Simulation summary

Ba$_{3}$AsTe (Fddd) by r²SCAN => volume 49 Å³/atom
HfWC2 (R-3m) by GGA-PBE => volume 11 Å³/atom
AuKS$_{2}$ (Pmmm) by HSEsol => volume 26 Å³/atom
AgNaCl$_{4}$ (P$\bar{1}$) by r2SCAN+rVV10 => volume 25 Å³/atom
lithium borocarbide (P6$_{3}$/mmc) by rev-vdW-DF2 => volume 8 Å³/atom
K2MoO4 (I-42d) by r²SCAN => volume 22 Å³/atom; vs experiment: K2MoO4 (C2/m): volume 18.21 Å³/atom (diffraction)
BiLu$_{2}$O$_{4}$I (R$\bar{3}$m) by GGA-PBE => volume 18 Å³/atom
SnScNaS$_{4}$ (Pmma) by r²SCAN => volume 24 Å³/atom
Na2FeO(PO4) (Pbcn) by r²SCAN => volume 12 Å³/atom
CoTeCl (P6$_{3}$/mmc) by r2SCAN+rVV10 => volume 23 Å³/atom
Gd7Pd3 (P63mc) by r²SCAN => volume 28 Å³/atom; vs experiment: volume 27.07 Å³/atom (diffraction)
OsCo$_{11}$Ce (Imm2) by GGA-PBE => volume 13 Å³/atom